DFT results

* TaAlPb$_{2}$O$_{6}$ (space group Fm$\bar{3}$m, No. 225): DFT-PBE (remark: without LO-TO splitting) ω$_{max}$(Γ) 792 cm⁻¹
* PtTi$_{2}$ZrSi$_{4}$ (space group Pm, No. 6): PET-OMat-S (machine-learned potential) (remark: without LO-TO splitting) ω$_{max}$(Γ) 428 cm⁻¹
* CuNiPt (space group P3m1, No. 156): MACE-MPA-0 (machine-learned potential) (remark: without LO-TO splitting) ω$_{max}$(Γ) 241 cm⁻¹
* ZrNa$_{3}$F$_{8}$ (space group Cmcm, No. 63): SevenNet-l3i5+D3(BJ) (machine-learned potential) (remark: without LO-TO splitting) ω$_{max}$(Γ) 578 cm⁻¹
* trigonal Se, -3.6% biaxial strain in the (10-10) plane, other dimensions held: PBE+D3(BJ) (remark: without LO-TO splitting) ω$_{max}$(Γ) 211 cm⁻¹; vs measured: unstrained Se (chain-structured selenium, P3121): highest zone-centre phonon 236 cm⁻¹ (powder, Raman spectroscopy)
* Hf2ZrS6 (space group C2/m): PBE+D3(BJ) (remark: without LO-TO splitting) ω$_{max}$(Γ) 329 cm⁻¹
* SnF$_{2}$ (space group Fm$\bar{3}$m, No. 225): DFT (LDA) (remark: without LO-TO splitting) ω$_{max}$(Γ) 236 cm⁻¹
* TlErSe$_{2}$ (space group R$\bar{3}$m, No. 166): DFT-PBEsol (remark: without LO-TO splitting) ω$_{max}$(Γ) 150 cm⁻¹
* Hg$_{2}$SSe (space group R$\bar{3}$m, No. 166): PET-OMat-S (machine-learned potential) (remark: without LO-TO splitting) ω$_{max}$(Γ) 161 cm⁻¹
* AlZr$_{4}$C$_{3}$ (space group P6$_{3}$/mmc, No. 194): MACE-MPA-0 (machine-learned potential) (remark: without LO-TO splitting) ω$_{max}$(Γ) 623 cm⁻¹
* AgCuIn2 (space group P3m1): DFT-PBEsol (remark: without LO-TO splitting) ω$_{max}$(Γ) 194 cm⁻¹
* AgCo$_{3}$ (space group Imm2, No. 44): EAM (force field) (remark: without LO-TO splitting) ω$_{max}$(Γ) 286 cm⁻¹
* MoWO$_{6}$ (space group P4mm, No. 99), -2.4% biaxial strain in the (001) plane: DFT-PBE (remark: without LO-TO splitting) ω$_{max}$(Γ) 1047 cm⁻¹
* TiTaC2 (space group Pmmn): DFT-r2SCAN (remark: without LO-TO splitting) ω$_{max}$(Γ) 672 cm⁻¹
* Y$_{2}$LiNaS$_{4}$ (space group Cm, No. 8): SevenNet-l3i5 (machine-learned potential) (remark: without LO-TO splitting) ω$_{max}$(Γ) 316 cm⁻¹
* half-Heusler CuMgSb, +0.75% biaxial strain in the (001) plane: PET-MAD-S 1.6 (machine-learned potential) (remark: without LO-TO splitting) ω$_{max}$(Γ) 214 cm⁻¹
* V$_{2}$Co (space group Fm$\bar{3}$m, No. 225): DFT (LDA) (remark: without LO-TO splitting) ω$_{max}$(Γ) 250 cm⁻¹
* AuLa (space group Cmcm, No. 63), at 1 GPa: DFT-PBEsol (remark: without LO-TO splitting) ω$_{max}$(Γ) 125 cm⁻¹
* Sn$_{2}$CdCa (space group Amm2, No. 38): PET-MAD-S 1.6 (machine-learned potential) (remark: without LO-TO splitting) ω$_{max}$(Γ) 196 cm⁻¹
* Zn$_{3}$CdS$_{3}$Se (space group Cm, No. 8), -0.8% biaxial strain in the (001) plane: DFT-PBE (remark: without LO-TO splitting) ω$_{max}$(Γ) 309 cm⁻¹
* CuAu-type GaInP$_{2}$: revPBE+D3(BJ) (remark: without LO-TO splitting) ω$_{max}$(Γ) 346 cm⁻¹; vs measured: GaInP2 (alloy, F-43m): highest zone-centre phonon 372 cm⁻¹ (infrared transmission)
* Bi$_{2}$Mg$_{2}$Ba (space group P$\bar{3}$m1, No. 164): PET-OMAD-S+D3(BJ) (machine-learned potential) (remark: without LO-TO splitting) ω$_{max}$(Γ) 229 cm⁻¹
* Nb3CoNi4Si4 (space group Pm): PET-OMat-S (machine-learned potential) (remark: without LO-TO splitting) ω$_{max}$(Γ) 439 cm⁻¹
* Mo$_{2}$CSi (space group R$\bar{3}$m, No. 166): PET-OMat-S (machine-learned potential) (remark: without LO-TO splitting) ω$_{max}$(Γ) 612 cm⁻¹
* Ca2GaPb (space group Amm2): PET-OMAD-S (machine-learned potential) (remark: without LO-TO splitting) ω$_{max}$(Γ) 178 cm⁻¹
* trigonal Te (space group P3221): r²SCAN+rVV10 (remark: without LO-TO splitting) ω$_{max}$(Γ) 137 cm⁻¹; vs measured: highest zone-centre phonon 141 cm⁻¹ (Raman at room temperature)
* TiSnEu$_{2}$O$_{6}$ (space group P4/mmm, No. 123): MACE-MPA-0 (machine-learned potential) (remark: without LO-TO splitting) ω$_{max}$(Γ) 730 cm⁻¹
* Mg$_{5}$S$_{4}$Te (space group R3m, No. 160): PET-OMAD-S+D3(BJ) (machine-learned potential) (remark: without LO-TO splitting) ω$_{max}$(Γ) 395 cm⁻¹
* HfN (space group Fm$\bar{3}$m, No. 225), on the lattice of TiN: DFT-PBE (remark: without LO-TO splitting) ω$_{max}$(Γ) 671 cm⁻¹
* AlRu$_{8}$Ti$_{3}$ (space group R3m, No. 160): SevenNet-0 (machine-learned potential) (remark: without LO-TO splitting) ω$_{max}$(Γ) 416 cm⁻¹
* 2H-WSe$_{2}$, +2% biaxial strain in the (0001) plane, other dimensions held: rev-vdW-DF2 (remark: without LO-TO splitting) ω$_{max}$(Γ) 294 cm⁻¹; vs measured: unstrained WSe2 (P63/mmc): highest zone-centre phonon 310 cm⁻¹ (resonant Raman scattering)
* Y$_{2}$InGaN$_{4}$ (space group P2/m, No. 10): DFT (LDA) (remark: without LO-TO splitting) ω$_{max}$(Γ) 612 cm⁻¹